DFT (PBE) predicts that AgAl in Cmmm has a volume of 17 Å³/atom. In the lab, AgAl (R-3m) shows a volume of 17.18 Å³/atom (diffraction).
MEAM (force field) gives alpha-Ti in P63/mmc, hexagonal (-1.6% equibiaxial strain in (10-10)) a volume of 17 Å³/atom. Experimentally, unstrained Ti (P63/mmc) has a volume of 17.64 Å³/atom (diffraction).
DFT (PBEsol) gives In3AlN4 in R-3m, rhombohedral a formation energy of -0.1 eV/atom.
DFT-LDA predicts that LiLaSb2O7 in I-4m2 has a lattice constant a of 3.874 Å, a lattice constant c of 19.36 Å, a density of 5.732 g/cm³, a mean distance to the nearest neighbour of 2.022 Å, a shortest distance from La to its first shell of neighbours of 2.552 Å and a longest distance from La to its first shell of neighbours of 2.739 Å.
DFT (PBE) predicts that SnSiO4 in F222, orthorhombic has a volume of 18 Å³/atom.
DFT (PBEsol) gives NaVSe2 in R-3m, rhombohedral a magnetic moment of 0.5 μB/atom.
DFT (PBEsol) predicts that ε-FeSi (+0.8% [111] uniaxial strain) has a lowest optical phonon at the zone centre (negative if imaginary) of 211.4 cm⁻¹.
DFT (PBEsol) predicts that BaMnPAs in I4/mmm, tetragonal (+0.8% equibiaxial strain in (110)) has a largest spin moment on one atom of 2.864 μB and a mean in-plane stress, positive in tension of 1.090 GPa.
HSE06@PBE predicts that YBiO4 in I41/amd has a theoretical band gap of 2.3 eV.
PET-OMat-S (machine-learned potential) gives In5GaP6 in P31m, trigonal a lowest optical phonon at the zone centre (negative if imaginary) of 55.26 cm⁻¹.
DFT (PBEsol) predicts that ferroelectric LiTaO3 has a theoretical smallest direct gap of 3.818 eV. In the lab, it shows a smallest direct gap of 4.9 eV (298 K).
DFT (PBEsol) gives GeSiO4 in C2221, orthorhombic a static dielectric constant of 5.
PBE+U gives SrCaTi2O6 in Cmmm, orthorhombic a volume of 12 Å³/atom.
DFT-LDA predicts that InGa4P4Sb in R3m, rhombohedral has a formation energy of -0.3 eV/atom.
DFT (PBEsol) gives HfZrGe2O8 in I-4, tetragonal (+0.75% equibiaxial strain in (100)) an energy relative to the unstrained cell of 1.334 meV/atom and a mean in-plane stress, positive in tension of 2.768 GPa.
CHGNet 0.3.0 (machine-learned potential) gives SnWO5 in I4mm a lowest optical phonon at the zone centre (negative if imaginary) of -90.40 cm⁻¹.
PBE+U predicts that NaMnZr2F11 in C2/m, monoclinic has a volume of 15 Å³/atom. In experiments on it, the volume is 14.37 Å³/atom (293 K, diffraction).
PET-OMAD-S (machine-learned potential) predicts that Sn2SbAuS5 in P3m1, trigonal has a formation energy of -0.2 eV/atom.
DFT (PBEsol) predicts that Mg2ZnO3 in P-3m1, trigonal (-1% equibiaxial strain in (11-20)) has a hole mass (harmonic mean over directions) of 1.058 m_e, an energy relative to the unstrained cell of 2.331 meV/atom and a mean in-plane stress, positive in tension of -3.704 GPa.
DFT (PBE) predicts that HfTiO4 in P4/mmm, tetragonal has a volume of 10 Å³/atom.
PBE+D3 gives InAlAsBi in Pmm2, orthorhombic a bulk modulus of 47 GPa.
DFT (PBE) gives LiNbO3-type MgSiO3 (+1.5% [0001] uniaxial strain) a lowest optical phonon at the zone centre (negative if imaginary) of 273.1 cm⁻¹, a mean electronic relative permittivity of 3.381, a long-wavelength refractive index (mean over directions) of 1.839 and a birefringence (extraordinary less ordinary index) of 0.019. Experimentally, unstrained MgSiO3 (enstatite (orthorhombic), Pbca) has a size of the birefringence of 0.009. Experimentally, unstrained MgSiO3 (Pbca) has an electronic permittivity of 2.69 (along b, 60 K, polarised infrared reflectance). Experimentally, unstrained MgSiO3 (clinoenstatite) has a refractive index of 1.66 (at 589 nm, single listed index).
PET-OMat-S (machine-learned potential) predicts that VTiO4 in Cmmm, orthorhombic (at the lattice parameters of GeTiO4) has a lowest optical phonon at the zone centre (negative if imaginary) of 80.29 cm⁻¹.
HSE06@PBE predicts that WSSe in P-6m2, hexagonal (under 1 GPa pressure) has a theoretical smallest direct gap of 1.588 eV. Experimentally, WSSe (alloy, P63/mmc) has an optical gap of 1.77 eV (1 layer, micro-photoluminescence peak).
rev-vdW-DF2 gives GeSi2C2 in R3m, rhombohedral a formation energy of 0.6 eV/atom.
DFT (PBE) gives HfIr2NiSi4 in Pm, monoclinic (-0.8% equibiaxial strain in (010)) a longest distance from Hf to its first shell of neighbours of 3.213 Å and a strain normal to the (010) plane of 0.810 %.
GW (G0W0 from PBE) gives zinc-blende InP in F-43m a theoretical smallest direct gap of 0.937 eV. Measurements on it find a band gap of 1.34 eV (298 K).
DFT (PBEsol) predicts that InGaAsBi in Cm has a volume of 30 Å³/atom.
HSEsol predicts that Cu2CoSnS4 in Fmm2, orthorhombic has a largest spin moment on one atom of 2.387 μB.
DFT (PBE) predicts that HfZrSi2O8 in I-4m2 (remark: doubtful) has an electron effective mass of 2.12 m_e.
GW (G0W0 from PBEsol) gives CuPt-ordered InAlP2 in R3m (at 1 GPa) a theoretical band gap of 1.9 eV. When In0.5Al0.5P (zincblende random alloy, F-43m) is measured, the smallest direct gap is 2.6 eV (film, low-temperature optical absorption).
CHGNet 0.3.0 (machine-learned potential) gives Ru5Pt3Ag2 in Cmmm, orthorhombic a volume of 15 Å³/atom.